Calculated properties

DFT (PBE) predicts that SiGe3N4O2 (P1, triclinic) has a volume of 13.7 Å³ per atom. PBE+D3(BJ) gives W2MoS3Se3 (Cm, monoclinic) a volume of 18.6 Å³ per atom. When TiC (Fm-3m) is measured, the volume is 10.13 Å³/atom (diffraction). DFT (PBEsol) gives B3 TiC a volume of 12.9 Å³ per atom. MACE-MPA-0 (machine-learned potential) gives Sc2HfZrCo4In2 (Amm2) a volume of 16.9 Å³ per atom. rigid-ion Morse (force field) predicts that Ba2TiSnO6 (P4/mmm, tetragonal) has a volume of 13.4 Å³ per atom. revPBE+D3(BJ) predicts that K2AgSbCl6 (Fm-3m, cubic) has a volume of 30.0 Å³ per atom. PET-MAD-S 1.6 (machine-learned potential) gives Li2SnF6 (P-31m, trigonal) a volume of 10.6 Å³ per atom. PET-OMAD-S (machine-learned potential) predicts that orthorhombic Mo2C has a volume of 12.2 Å³ per atom. Experiment gives PbS (Fm-3m) a volume of 26.06 Å³/atom (250 K, diffraction). PW91 gives galena (PbS) a volume of 27.0 Å³ per atom. DFT (PBE) gives ScGaO3 (C2/m, monoclinic) a volume of 12.2 Å³ per atom. r2SCAN+rVV10 gives K8TiPbO8 (P1, triclinic) a volume of 19.6 Å³ per atom. PET-OMat-S (machine-learned potential) predicts that NiSnSb2 (R3m, rhombohedral) has a volume of 28.8 Å³ per atom. When K4ZnP2 (R-3m) is measured, the volume is 34.53 Å³/atom (diffraction). DFT (PBE) predicts that K4ZnP2 (R-3m) has a volume of 34.9 Å³ per atom. rVV10 gives PtMo3Se8 (Pmm2, orthorhombic) a volume of 21.8 Å³ per atom. DFT (PBEsol) gives TiNbC2 (R-3m, rhombohedral) a volume of 10.5 Å³ per atom. PET-MAD-S 1.6+D3(BJ) (machine-learned potential) predicts that ordered Zr0.5Ti0.5S3 (Pm, monoclinic) has a volume of 19.6 Å³ per atom. PET-MAD-S 1.6 (machine-learned potential) predicts that CSi5 (Amm2, orthorhombic) has a volume of 16.6 Å³ per atom. EAM (force field) predicts that Co3PtPd8Ni4 (R3m) has a volume of 13.4 Å³ per atom. PET-MAD-S 1.6 (machine-learned potential) predicts that Hf5Zr (P-6m2) has a volume of 22.7 Å³ per atom. DFT (PBEsol) predicts that CaSn3SeS3 (P4/mmm, tetragonal) has a volume of 24.1 Å³ per atom. PET-OMat-S (machine-learned potential) gives CdHgSTe (R3m) a volume of 31.6 Å³ per atom. SevenNet-l3i5 (machine-learned potential) predicts that ordered ZnSe0.5Te0.5 (R3m, rhombohedral) has a volume of 26.6 Å³ per atom. PET-OMat-S (machine-learned potential) gives ordered Mg0.5Zn0.5Te (P3m1, trigonal) a volume of 32.1 Å³ per atom. As measured, HfPd3 (P63/mmc) has a volume of 15.57 Å³/atom (diffraction). r2SCAN meta-GGA gives Ni3Ti-type HfPd3 a volume of 15.8 Å³ per atom. DFT (PBEsol) predicts that Ga3PAs2 (P6_3mc, hexagonal) has a volume of 21.8 Å³ per atom. DFT (PBE) gives Ti3NbAl2C2 (P3m1, trigonal) a volume of 14.1 Å³ per atom. DFT (PBEsol) gives ordered Hf0.5Ti0.5O2 (P2/c, monoclinic) a volume of 12.6 Å³ per atom. DFT (PBE) predicts that ordered Ga0.5Al1.5O3 (R3, rhombohedral) has a volume of 9.1 Å³ per atom. PET-OMAD-S (machine-learned potential) predicts that Ag2CdNI (P4/mmm, tetragonal) has a volume of 19.0 Å³ per atom. CHGNet 0.3.0 (machine-learned potential) predicts that L10 FePd (P4/mmm, tetragonal) (remark: doubtful: it relaxed to a cell whose proportions differ from the given one's by over 8%) has a volume of 13.9 Å³ per atom. PET-OMAD-S (machine-learned potential) predicts that HfTiGe2Si2 (C2) has a volume of 15.7 Å³ per atom. SevenNet-l3i5 (machine-learned potential) gives TiGa3O6 (R3, rhombohedral) a volume of 10.4 Å³ per atom.